Calculated properties

r²SCAN+rVV10 gives B₅PSe₂S₂ [P3m1, #156] a density of 3.56 g/cm³, an energy above competing phases of 52 meV/atom and a cohesive energy of 4.98 eV/atom.

the RPA on the volume (on PBEsol's orbitals) gives Li₄SrP₂ [R3̄m, #166] a volume by the RPA of 17.57 Å³ per atom.

r²SCAN+D4 gives PH₃ [R3m, #160] a formation energy of -0.01 eV/atom.

HSE06 gives HgTa2O6 [P-31m] a formation energy of -2.32 eV/atom.

r2SCAN gives YB₂C [Pbam, #55] a density of 4.73 g/cm³, an energy above competing phases of -8 meV/atom, a cohesive energy of 6.64 eV/atom and a states at Fermi level of 0.20 per eV per atom.

r2SCAN predicts that ThUF₉ [P422, #89] (remark: the magnetic order is undecided) has a largest atomic moment of 0.87 μB, a magnetisation of 0.08 T and a lead of parallel spins over the best other order of 0.1 meV per magnetic atom.

r²SCAN+rVV10 predicts that Rb2GeCl6 [Fm-3m] has a density of 3.20 g/cm³, an energy above competing phases of -52 meV/atom and a cohesive energy of 3.22 eV/atom.

r2SCAN gives La₂CrRuO₆ [P2₁/c, #14] a largest atomic moment of 2.36 μB, a magnetisation of 0.00 T and a lead of parallel spins over the best other order of -2.3 meV per magnetic atom.

PBE gives ordered CdI₁.₆Br₀.₄ [C2, #5] a density of 2.36 g/cm³, an energy above competing phases of 18 meV/atom and a cohesive energy of 1.79 eV/atom.

the RPA on formation and cohesion (on PBEsol's orbitals) gives half-Heusler MgAuSn a cohesive energy by the RPA of 3.01 eV per atom.

r2SCAN predicts that SrBe₂N₂ [I4/mcm, #140] has a volume of 11.8 Å³/atom. When it is measured, the volume is 11.93 Å³/atom (diffraction).

r²SCAN+rVV10 gives Mg₄As₂Te [R3̄m, #166] a volume of 22.4 Å³/atom.

r2SCAN predicts that Na₂GeTeO₆ [P3̄1c, #163] has a volume of 12.0 Å³/atom. Measurements on Na2GeTeO6 (P-31c) find a volume of 11.96 Å³/atom (diffraction).

r2SCAN gives WNi3P2 [P21/m] a centre of the filled Ni d states of -2.70 eV.

r2SCAN predicts that LuAlO₃ [R3̄c, #167] has a volume of 9.9 Å³/atom.

r2SCAN gives ThRhC [P4₂/mmc, #131] a magnetic moment of 0.00 μB/atom.

r2SCAN gives Na₂CoTiO₄ [P2/c, #13] a volume of 10.5 Å³/atom.

r2SCAN predicts that RbCrO2 [R-3m] has a magnetic moment of 0.75 μB/atom.

r2SCAN gives LiHS [P4/nmm] a formation energy of -0.84 eV/atom. As measured, LiHS (phase not stated) has a formation enthalpy of -60.1 kcal/mol, or -0.869 eV/atom (298 K).

HSE06+D3 gives RaCdSiTe₄ [I222, #23] a calculated least direct gap of 1.45 eV, a density of 5.96 g/cm³ and an energy above competing phases of 3 meV/atom.

r2SCAN predicts that Co₂Ni₃Zn₅ [Cmmm, #65] has a formation energy of -0.14 eV/atom.

r2SCAN gives NaCuMnSe₂ [P6₃mc, #186] a largest atomic moment of 4.13 μB, a magnetisation of 0.00 T and a lead of parallel spins over the best other order of -93 meV per magnetic atom.

r²SCAN+U gives Cs₄V₃F₁₀ [C2/m, #12] a volume of 18.7 Å³/atom.

r²SCAN+rVV10 predicts that Li₃NiMn₄O₈ [R3̄m, #166] has a formation energy of -2.00 eV/atom.